First-principles data

1. orthorhombic CaPbTi$_2$O$_6$ in Pmm2: PBEsol B$_0$ 67 GPa
2. tetragonal Re$_3$Mn$_3$In$_2$C$_2$ in P-4m2: PET-OMat-S (machine-learned potential) (remark: not the ground state) B$_0$ 146 GPa
3. Mg₂GeZnS₄ in P4mm, #99: PET-OMAD-S (machine-learned potential) B$_0$ 74 GPa
4. trigonal HfCrN$_2$ in P-3m1: PET-OMat-S (machine-learned potential) B$_0$ 223 GPa
5. cubic PtMg$_2$ in Fm-3m: PBE B$_0$ 69 GPa
6. HfSc2Fe in P4/mmm: PET-OMat-S (machine-learned potential) B$_0$ 82 GPa
7. Ga3As2Sb in P3m1: PBEsol B$_0$ 61 GPa
8. monoclinic ZrNb$_5$ in P2/m: ADP (force field) B$_0$ 117 GPa
9. Li4AgBr5 in R-3m: PET-MAD-S 1.6 (machine-learned potential) B$_0$ 31 GPa
10. trigonal ZrSe$_2$ in P-3m1: LDA B$_0$ 38 GPa
11. Ti in P6/mmm: GFN1-xTB (tight binding) B$_0$ 143 GPa [measured: bulk modulus 107 GPa (equation of state from high pressure-temperature diffraction)]
12. tetragonal W$_2$V$_3$C$_5$ in I-4m2: PET-MAD-S 1.6 (machine-learned potential) B$_0$ 224 GPa